DFT results

Experimentally, C (graphene monolayer, P63/mmc) has a work function of 4.65 eV (monolayer, ultraviolet photoemission spectroscopy). We ran rSCAN on a nanosheet of C (space group Fmmm, #69) (3 layers thick) and found that its work function is 4.37 eV. We ran PBE+D3(BJ) on a neutral Te-on-S antisite defect (3-fold site) in a sheet of GeSb₂S₂Te₂ (28-atom cell, chemical potentials of the pure elements) and found that its formation energy is 0.41 eV. We ran DFT (PBE) on t-Te(0001) (6.0 Å thin film) and found that its mean distance to the nearest neighbour is 3.094 Å, its distance between the film's outermost nuclei is 3.374 Å and its shortest distance between two atoms is 3.094 Å. When the Tb-Al compound TbAl₄ (space group Imma, #74) is calculated with PET-OMat-S (machine-learned potential), the volume is 19.2 Å³/atom. We ran DFT (PBE) on a (100) slab of BaPtSi₃ (barium platinum silicide) (space group I4mm, #107) (4.4 Å thin film) and found that its work function is 3.53 eV. We ran PBE+D3(BJ) on Bi substituting for Se (site 4 of 4) in Hf3Ta2S6Se4 (space group P3m1) (1 in 12) and found that its lattice constant a is 3.520 Å, its lattice constant c is 29.85 Å, its mean distance from the doped site to its 3 nearest neighbours is 3.045 Å and its change in volume per atom is 0.372 %. Measurements on TiSe2 (single layer, (1x1) normal phase, P-3m1) find a band gap of 0.1 eV (monolayer, film, 300 K, ARPES). When a sheet of 1T-TiSe2 (space group P-3m1) (2 layers) is calculated with PBE+D2, the calculated band gap is 0.00 eV. When Sb substituting for S in a sheet of GaS (1 in 18) is calculated with DFT (PBE) (remark: doubtful), the ionization energy is 5.94 eV. When Y on the vanadium site in VTiSi₂ (vanadium titanium silicide) (space group Cmmm, #65) (1 of 8 replaced) is calculated with DFT (r2SCAN), the density of states within about 0.4 eV of the Fermi level is 0.653 states/eV per atom. We ran PBE+D3 on Mg₈S₆TeSe (space group Pm, #6) and found that its formation energy is -1.41 eV/atom. When MoWSeTe₃ (space group P3m1, #156) is calculated with rev-vdW-DF2, the lattice constant a is 3.478 Å and the lattice constant c is 13.81 Å. When CdO (cadmium oxide) (space group Fm-3m, #225) is calculated with DFT (PBEsol) (remark: doubtful), the density of states within about 0.4 eV of the Fermi level is 0.054 states/eV per atom.